Computed values

r2SCAN predicts that Sn7C (P3m1) has a volume of 30.4 Å³/atom. LDA gives Zn7S6Se (Imm2) (-1% biaxial strain in the (001) plane) a volume of 18.8 Å³/atom. rSCAN gives a 2D form of TiSn3S8 an electron affinity of 6.05 eV. r2SCAN predicts that a 2D form of TiMo2S4Se2 (remark: doubtful: it includes the strain energy of another functional's geometry) has a formation energy of -0.96 eV/atom. PET-OMat-S (machine-learned potential) gives CoNiO2 (R-3m) (+1.5% uniaxial strain along [0001], other dimensions held) an energy relative to the unstrained cell of 1.870 meV/atom and a uniaxial stress, positive in tension of 4.160 GPa. PBE+D3(BJ) gives SnNCl (P3m1) (-3% uniaxial strain along [1-100]) a computed smallest direct gap of 0.889 eV. GW (G0W0@PBE) predicts that Si2GeO6 (C2) has a computed smallest direct gap of 8.161 eV. bond-order (force field) gives CdZnTe2 (Cm) (+1.5% biaxial strain in the (001) plane) a volume of 31.1 Å³/atom. r2SCAN predicts that MnP-type PtGe (Pnma) (remark: doubtful: it includes the strain energy of another functional's geometry) has a formation energy of -0.48 eV/atom. Experiment gives it a formation enthalpy of -0.47 eV per atom (by direct synthesis calorimetry). non-SCC DFTB (tight binding) gives β-tridymite SiO2 (P63/mmc) (-0.8% biaxial strain in the (10-10) plane) a volume of 16.1 Å³/atom. Experimentally, unstrained SiO2 (P63/mmc) has a volume of 15.23 Å³/atom (diffraction). HSE06@PBE predicts that a sheet of InTe (on the lattice of InSe) has a computed smallest direct gap of 2.542 eV. PET-OMat-S+D3(BJ) (machine-learned potential) predicts that GeSn5N8 (Pm) (remark: without LO-TO splitting) has a highest zone-center phonon frequency of 794 cm-1. GFN1-xTB (tight binding) gives Ge3Sn (P-4m2) (-1% biaxial strain in the (100) plane) an energy relative to the unstrained cell of 1.740 meV/atom and a mean in-plane stress, positive in tension of -0.982 GPa. PET-OMat-S (machine-learned potential) predicts that V6PtSi (Pm-3) (-0.75% biaxial strain in the (001) plane) (remark: without LO-TO splitting) has a highest zone-center phonon frequency of 332 cm-1. PBE gives SiPb (I-4m2) a formation energy of 0.58 eV/atom. r2SCAN gives Ti3MoSi4 (Pmmm) a density of 5.070 g/cm³, a mean distance to the nearest neighbour of 2.572 Å, a lattice constant a of 3.523 Å, a lattice constant b of 4.353 Å, a lattice constant c of 7.515 Å and a mean distance from the Mo site to its 12 nearest neighbours of 2.751 Å. r2SCAN gives K4ZnAsP (R3m) (+3% uniaxial strain along [11-20]) a mean transverse strain of -0.581 %. HSE06+D4 gives alpha-Si3N4 (P31c) (+1% biaxial strain in the (11-20) plane, other dimensions held) a computed smallest direct gap of 6.169 eV. In the lab, unstrained Si3N4 (P31c) shows an optical gap of 5.6 eV (powder, diffuse reflectance edge). WC predicts that PtSb (P63/mmc) (started as wurtzite) (remark: doubtful: it includes the strain energy of another functional's geometry) has a formation energy of -0.13 eV/atom. PBEsol gives K2PdC2 (P-3m1) a lattice constant a of 5.092 Å, a lattice constant c of 5.225 Å, a density of 2.953 g/cm³, a mean distance to the nearest neighbour of 2.098 Å, a shortest distance from C to its first shell of neighbours of 1.272 Å and a longest distance from C to its first shell of neighbours of 1.272 Å. When it is measured, a = 5.109 Å (295 K, synchrotron powder diffraction). r2SCAN predicts that a 2D form of HfTe2I2 has a lattice constant a of 7.441 Å, a lattice constant b of 13.41 Å, a mean distance to the nearest neighbour of 2.843 Å and a height between the outermost atoms of 4.738 Å. PBE0@PBE gives SnSi3C4 (P-43m) (+1% uniaxial strain along [111]) a computed smallest direct gap of 3.109 eV. PBE predicts that MgCuW2O8 (P2) has a largest spin moment on one atom of 0.768 μB. PBEsol predicts that Pb2Zn2Se2TeS (P3m1) has a density of 6.087 g/cm³, a mean distance to the nearest neighbour of 2.574 Å, a lattice constant a of 4.071 Å, a lattice constant c of 16.40 Å and a mean distance from the Pb site to its 4 nearest neighbours of 2.974 Å.